Au2BaGe2 in I4/mmm, tetragonal | r²SCAN | compression modulus 71 GPa
Ba3W2O9 in R-3c | HSE06 | computed electronic band gap 5.02 eV
clinopyroxene cobalt metagermanate | r2SCAN+U | highest magnetic moment on any atom 2.62 Bohr magnetons | magnetisation μ_0M 0.00 T | FM stabilisation energy against the most favourable competing order -4 meV per magnetic atom; vs measured: ordered moment 2.86 μB (single crystal, for Co, 3 K, single-crystal neutron diffraction)
Al2HgO4 in Fd-3m, cubic | r²SCAN | crystallographic density D_x 7.00 g/cm^3 | cohesive energy 5.08 eV atom⁻¹
AgSnSbSe3 in P3m1 | HSE06 | computed electronic band gap 0.20 eV
Ca3MgB8O16 in P21 | r²SCAN | compression modulus 170 GPa
TaO(AsO4) in C2 | r²SCAN | static dielectric constant ε_0 19.0
Sc4Si7 in Pmm2, orthorhombic | PBEsol | ΔH_f -0.65 eV atom⁻¹